formula & symmetry & case & theory & remark & result & measured \\
\hline
CdZnO2 & P3m1 & (11-20) surface, 3.4 Å film & PBEsol+D3(BJ) & - & CBM depth below vacuum 4.45 eV & - \\
CoRuSi2 & - & (001)-oriented film, thickness ≈ 9 Å, Ir substituted for the outermost Ru & GGA-PBEsol & - & average nearest-neighbor distance 2.330 Å; thickness between the outermost atoms 7.462 Å; substituent–host nearest-neighbor distance in the film 2.358 Å & - \\
Zn3HgMgS5 & Cm & Hg_Zn^{0} defect (site 3 of 3), 30-site supercell, all Δμ = 0 relative to the elemental phases & r²SCAN & doubtful: it includes the strain energy of another functional's geometry & formation energy E_f 1.65 eV & - \\
Cs2PdCl4 & P4/mmm & - & GGA-PBEsol & - & calculated energy band gap 1.75 eV & - \\
Y3InN4 & R-3m & Zr substituting for Y (site 1 of 2), 1 in 12 & GGA-PBEsol & - & substitution energy E_sub -0.13 eV & - \\
ZnCuHf2Si4 & P-4m2 & Ga_Zn defect, 1 of 4 replaced & GGA-PBE & - & electronic DOS in a window of about ±0.4 eV centered on the Fermi energy 0.184 states/eV per atom & - \\
fct PtCo(110) surface & - & d_slab = 11.4 Å & GGA-PBEsol & doubtful: it includes the strain energy of another functional's geometry & E_surf 2.57 J/m² & - \\
wurtzite GaN & P63mc & Si substituting for N, 1 in 18 & PBE+D3(BJ) & doubtful: it includes the strain energy of another functional's geometry & substitution energy E_sub 5.32 eV & - \\
PtLaSb & F-43m & V_La^{0} defect, 24-site supercell, all Δμ = 0 relative to the elemental phases & GGA-PBE & doubtful: it includes the strain energy of another functional's geometry & formation energy E_f 4.75 eV & - \\
Y2CH2 & P-3m1 & - & GGA-PBEsol & - & mean atomic volume 13.5 A^3/atom & volume 13.88 Å³/atom (diffraction) \\
NbTaLiNaO6 & R3 & - & GGA-PBEsol & - & hole effective mass (harmonic mean over directions) 2.608 m₀; Hill shear modulus 70.27 GPa; Young's modulus (Voigt–Reuss–Hill average) 175.7 GPa; elastic stiffness constant C11 212.3 GPa; elastic stiffness constant C12 54.94 GPa; elastic stiffness constant C13 73.35 GPa & - \\
PdPtGeSi & Pmc2_1 & - & PET-MAD-S 1.6 (machine-learned potential) & - & softest optical mode frequency at q = 0 (negative if unstable) 39.55 cm⁻¹ & - \\